Calculated properties

monoclinic Se₈Sn₂WZr (space group #12) by r2SCAN meta-GGA → cell volume per atom 26.7 Å³ per atom
TaNbW2Ge2Si6 (space group Pm), 1 + 1 superlattice by DFT (PBEsol) → cell volume per atom 14.2 Å³ per atom
orthorhombic Al₂BInP₂Sb₂ (space group #25) by MACE-MPA-0 (machine-learned potential) → cell volume per atom 23.5 Å³ per atom
hexagonal NW (space group #194) by PET-OMat-S (machine-learned potential) → cell volume per atom 10.3 Å³ per atom; vs observed: NW (P-6m2): volume = 10.23 Å³/atom (diffraction)
monoclinic Al₂AsGaInP₂Sb (space group #6), (2,2) superlattice by PET-MAD-S 1.6 (machine-learned potential) → cell volume per atom 24.4 Å³ per atom
Sb2SSeI2 (space group Pmn21) by PBE+D3(BJ) → cell volume per atom 29.8 Å³ per atom
monoclinic Ag₂Cu₂NiPdSn₂ (space group #6), (3,3) superlattice by DFT (PBE) → cell volume per atom 16.6 Å³ per atom
D019 GaTi₃ by PET-MAD-S 1.6 (machine-learned potential) → cell volume per atom 16.2 Å³ per atom; vs observed: volume = 16.54 Å³/atom (diffraction)